DFT results

With GGA-PBE, we obtain for the Cl<sub>O</sub> defect (site 1 of 2) in barium zirconate (P4/mmm) (under +1.5% of biaxial strain in the (001) plane, 8.33% Cl) a lattice parameter a of 4.300 Å, a lattice constant c of 4.255 Å, a mean dopant–neighbour distance over the 2 closest atoms of 2.357 Å and a relative change in volume per atom of 1.241 %. Calculations on Co<sub>4</sub>NiSi<sub>10</sub> (C2/m) with LDA yield a lattice parameter a of 6.467 Å, a unit cell dimension b of 3.733 Å and a lattice constant c of 15.41 Å. Calculations on K incorporated on the Rb sublattice (site 2 of 3) in Rb3CuO2 (P21/c) (1 in 12) with GGA-PBEsol yield a lattice parameter a of 6.670 Å, a unit cell dimension b of 9.612 Å, a lattice constant c of 9.304 Å, a mean dopant–neighbour distance over the 3 closest atoms of 2.787 Å and a relative change in volume per atom of -0.774 %. With GGA-PBEsol, we obtain for Ir<sub>3</sub>Rh (I4/mmm) a lattice parameter a of 3.818 Å and a lattice constant c of 7.641 Å. With PBE+D3(BJ), we obtain for monoclinic In3TeSeS (Cm, monoclinic) a lattice parameter a of 20.45 Å, a unit cell dimension b of 4.080 Å and a lattice constant c of 9.865 Å. With GGA-PBE, we obtain for Al<sub>2</sub>GeNa<sub>2</sub>Si (P4mm) a lattice parameter a of 4.166 Å and a lattice constant c of 7.398 Å. Calculations on Pt<sub>2</sub>Si<sub>2</sub>Th (P4/nmm) with r²SCAN yield a lattice parameter a of 4.276 Å and a lattice constant c of 9.804 Å. In experiments on Pt2Si2Th (P4/nmm), a = 4.255, c = 9.784 Å (diffraction). With GGA-PBEsol, we obtain for AsGa<sub>2</sub>P (R3m) a lattice parameter a of 3.923 Å and a lattice constant c of 38.44 Å. With GGA-PBEsol, we obtain for the Sn<sub>In</sub> defect (4-fold site) in CIn<sub>2</sub>S (P3m1) (under +1% of biaxial strain in the (0001) plane (on the ordered crystal's own axes), 12.5% Sn) a lattice parameter a of 3.828 Å, a lattice constant c of 6.624 Å, an average distance from the impurity site to its closest neighbour of 2.161 Å and a relative change in volume per atom of 0.558 %. Calculations on HfTiZr2O8 (I-42m) with r²SCAN yield a lattice parameter a of 5.033 Å and a lattice constant c of 10.43 Å. Calculations on the N<sub>C</sub> defect (next to 3 Si and 1 Sn) in C<sub>3</sub>GeSi<sub>3</sub>Sn (P3m1) (16.7% N) with r²SCAN yield a lattice parameter a of 3.406 Å, a lattice constant c of 11.31 Å, a mean dopant–neighbour distance over the 4 closest atoms of 2.060 Å and a relative change in volume per atom of 0.809 %. With r²SCAN, we obtain for the Au<sub>Zn</sub> defect (6-fold site) in tetragonal zinc orthotitanate (1 in 8) a lattice parameter a of 6.029 Å, a lattice constant c of 8.570 Å, a mean dopant–neighbour distance over the 6 closest atoms of 2.311 Å and a relative change in volume per atom of 2.676 %. With GGA-PBE, we obtain for the Ga<sub>Li</sub> defect in In<sub>2</sub>Li (P-3m1) (25% Ga) a lattice parameter a of 3.341 Å, a lattice constant c of 7.343 Å, a mean dopant–neighbour distance over the 12 closest atoms of 3.193 Å and a relative change in volume per atom of 1.553 %. With GGA-PBEsol, we obtain for Cu3AgI4 (P-43m) a lattice parameter a of 6.097 Å. Calculations on wurtzite aluminum nitride (P6<sub>3</sub>mc) with LDA yield a lattice parameter a of 3.095 Å, a lattice constant c of 4.953 Å, a calculated density of 3.313 g/cm³, a nearest-neighbor distance averaged over all atoms of 1.880 Å and a closest atom–atom distance of 1.880 Å. Experiment gives AlN (P63mc) a = 3.111, c = 4.979 Å (wurtzite) and a density of 3.3 g/cm³ (ceramic, 99% purity). With PBE+D3(BJ), we obtain for the Bi<sub>Te</sub> defect in hafnium ditelluride (P-3m1) (1 in 18) a lattice parameter a of 3.872 Å, a lattice constant c of 6.574 Å, a mean dopant–neighbour distance over the 3 closest atoms of 2.982 Å and a relative change in volume per atom of -0.495 %. Calculations on the Ba<sub>Sr</sub> defect in O<sub>6</sub>SnSr<sub>2</sub>Zr (I4/m) (1 in 6) with GGA-PBEsol yield a lattice parameter a of 5.749 Å, a lattice constant c of 8.273 Å, a mean dopant–neighbour distance over the 8 closest atoms of 2.799 Å and a relative change in volume per atom of 1.220 %. With GGA-PBEsol, we obtain for Al substituting for Si in Ge5SiC2 (R3m) (1 in 4) a lattice parameter a of 3.563 Å, a lattice constant c of 36.53 Å, a mean dopant–neighbour distance over the 4 closest atoms of 2.356 Å and a relative change in volume per atom of 0.015 %. With GGA-PBE, we obtain for GeSn (P3m1) a lattice parameter a of 4.384 Å and a lattice constant c of 10.85 Å. With GGA-PBEsol, we obtain for BeHgSe<sub>2</sub>Te<sub>2</sub>Zn<sub>2</sub> (Pmm2) a lattice parameter a of 4.118 Å, a unit cell dimension b of 8.280 Å, a lattice constant c of 5.850 Å, a calculated density of 6.273 g/cm³, a nearest-neighbor distance averaged over all atoms of 2.427 Å and an average nearest-neighbor distance around Be (CN = 4) of 2.353 Å. With rev-vdW-DF2, we obtain for hexagonal GST-147 (P-3m1) a lattice parameter a of 4.304 Å and a lattice constant c of 23.65 Å. Experiment gives it a = 4.21, c = 23.65 Å (hexagonal). Calculations on Sb substituting for Ta in TaNbN (P31m) (11.1% Sb) with r²SCAN yield a lattice parameter a of 5.344 Å, a lattice constant c of 4.970 Å, a mean dopant–neighbour distance over the 3 closest atoms of 2.476 Å and a relative change in volume per atom of 1.625 %. Calculations on the Ta<sub>W</sub> defect in O<sub>6</sub>ReW (P4/mmm) (1 in 4) with GGA-PBE yield a lattice parameter a of 3.825 Å, a lattice constant c of 7.661 Å, a mean dopant–neighbour distance over the 6 closest atoms of 1.965 Å and a relative change in volume per atom of 1.004 %. Calculations on the O<sub>N</sub> defect in MoN<sub>2</sub>W (P6<sub>3</sub>/mmc) (6.25% O) with GGA-PBEsol yield a lattice parameter a of 2.842 Å, a lattice constant c of 11.42 Å, a mean dopant–neighbour distance over the 6 closest atoms of 2.231 Å and a relative change in volume per atom of 0.433 %.